DFT results

GGA-PBE run on β-N4Sn3, biaxial ε∥ = -3%, (0001) plane finished: volume = 16.4 Å³ per atom
GFN1-xTB (tight binding) run on Ga2Al2As3Bi (Pm) finished: volume = 26.4 Å³ per atom
PET-OMat-S (machine-learned potential) run on Al2GaInN4 (No. 111), uniaxially strained by +0.8% along [001] finished: volume = 12.2 Å³ per atom
r²SCAN run on GeRu (No. 62) finished: volume = 14.7 Å³ per atom
GGA-PBEsol run on Ba2HfO6Zr (No. 225) finished: volume = 14.5 Å³ per atom
r²SCAN run on NaCl-type SbSn finished: volume = 28.9 Å³ per atom; vs experimental value: volume 28.79 Å³/atom (diffraction)
LDA run on CSi2Sn (No. 160), at 8 GPa finished: volume = 14.8 Å³ per atom
GGA-PBEsol run on Cd2Te3Zn (No. 36), biaxial ε∥ = -1%, (010) plane finished: volume = 31.7 Å³ per atom